At the optB88-vdW level, SrBaP4O12 (P2/m, No. 10) shows a volume per atom of 11.7 A^3/atom.

At the GGA-PBEsol level, PbSi5N8 (Pm) shows an electron effective mass of 0.54 m_e.

According to HSE06@PBE, lithium silver antimonide (Li2AgSb) (Cmcm, No. 63) ((001) in-plane biaxial strain of +2.4%) has a theoretical minimum direct band gap of 0.705 eV.

According to r²SCAN, hafnium zirconium niobium nitride (HfZr2Nb2N5) (R3m, No. 160) (P = 16 GPa) has a volume per atom of 10.9 A^3/atom.

At the rSCAN level, hexagonal diamond Si shows a theoretical minimum direct band gap of 1.353 eV. Measurements on Si (Fd-3m) find a smallest direct gap of 3.48 eV.

According to GGA-PBE, potassium tantalum niobium oxide (K3TaNb2O9) (P4/mmm, No. 123) has a theoretical electronic band gap of 1.47 eV.

According to PET-MAD-S 1.6 (machine-learned potential), Al3NPSb (Cm) (+1% uniaxial strain along [100]) has a volume per atom of 18.5 A^3/atom.

At the GW (G0W0@PBE) level, magnesium zinc oxide (MgZn3O4) (Pmm2, No. 25) shows a theoretical minimum direct band gap of 2.290 eV. Experiment gives MgZn3O4 (alloy, P63mc) a band gap of 3.83 eV (film, optical absorption).

At the PET-OMat-S (machine-learned potential) level, manganese sulfide (MnS) (P6_3/mmc, No. 194) shows a volume per atom of 15.1 A^3/atom. In experiments on MnS (F-43m), the volume is 21.95 Å³/atom (diffraction).

According to LAK, Sb2S2Te (I4/mmm, No. 139) (in the unit cell of In2S2Te) has a theoretical electronic band gap of 0.00 eV.

At the GGA-PBE level, SnGeSi14 (P-42m, No. 111) shows an E_f of 0.04 eV per atom.

According to GLLB-SC, gold aluminum hafnium oxide (AuAlHf2O6) (Pmm2, No. 25) (P = 5 GPa) has a theoretical electronic band gap of 2.00 eV.

At the GFN1-xTB (tight binding) level, B5AlN6 (R3, No. 146) (+2% uniaxial strain parallel to [0001]) shows a volume per atom of 6.9 A^3/atom.

According to GGA-PBE, Pt2GeSi (Pmc2_1, No. 26) has a volume per atom of 16.2 A^3/atom.

At the GGA-PBE level, Cd5S3Se2 (Cm, No. 8) ((001) in-plane biaxial strain of -3%) shows a longest Cd–neighbour distance in the first coordination sphere of 2.668 Å and a perpendicular strain ε⊥ along the (001) normal of 3.609 %.

According to PBE+D3(BJ), AlBN2 (P-6m2, No. 187) (remark: without LO-TO splitting) has a highest optical phonon frequency at Γ of 1231 1/cm.